Simulation summary

formula; space group; system; functional; remark; result; experiment
RbTcF6; Fm-3m; +1% biaxial strain in the (110) plane; BEEF-vdW; -; theoretical band gap 0.00 eV; -
Cd4MgSeTe4; I-4m2; -; PET-OMAD-S (machine-learned potential); -; "Hill shear modulus 12.57 GPa; VRH Young's modulus 34.16 GPa; stiffness matrix element C11 61.74 GPa; stiffness matrix element C12 24.28 GPa; stiffness matrix element C13 35.27 GPa; stiffness matrix element C33 49.80 GPa"; -
LuSc3O6; R-3; -; PBEsol; -; average volume per atom 12.8 Å³ per atom; -
Cu2SnS3; Cc; +1% uniaxial strain along [001]; optB88-vdW; -; theoretical band gap 0.00 eV; -
CdHg3STe3; Amm2; +0.8% (001) biaxial strain; r2SCAN; -; "lattice parameter along the a axis 4.561 Å; lattice constant b 9.142 Å; unit-cell parameter c 12.67 Å; ρ 7.098 g/cm³; mean distance to the closest neighbouring atom 2.712 Å; shortest S–X distance (X in the first shell) 2.623 Å"; -
fluorite CdF2; Fm-3m; -1.5% uniaxial deformation along [111]; rev-vdW-DF2; -; average volume per atom 13.3 Å³ per atom; unstrained CdF2 (Fm-3m): volume = 13.03 Å³/atom (diffraction)
BaCaTi2O6; R3; -; r2SCAN; -; "mean clamped-ion dielectric constant 4.481; static refractive index n(0) averaged over directions 2.117; n_e − n_o -0.210"; -
NaAg3HfSe4; P-43m; -; SCAN; -; reciprocal of the direction-averaged inverse hole effective mass 0.632 m_0; -
Nb6InSn; Pm-3; -2% uniaxial deformation along [001]; r2SCAN; doubtful; strain energy E_s 2.656 meV per atom; -
MgLaNi2Si2; P-3m1; -; PBEsol; -; "stiffness matrix element C33 177.1 GPa; stiffness matrix element C44 60.09 GPa; intraband plasma frequency ω_p (isotropic average) 4.327 eV; ħω_p,ab 4.689 eV; ħω_p,c 3.490 eV; direction-averaged ρλ 12.12 10⁻¹⁶ Ω m²"; -
Hg5S2SeTe2; R3m; -; r2SCAN; -; average volume per atom 30.4 Å³ per atom; -
NaSrZnBi; F-43m; -; r2SCAN; -; reciprocal of the direction-averaged inverse hole effective mass 0.203 m_0; -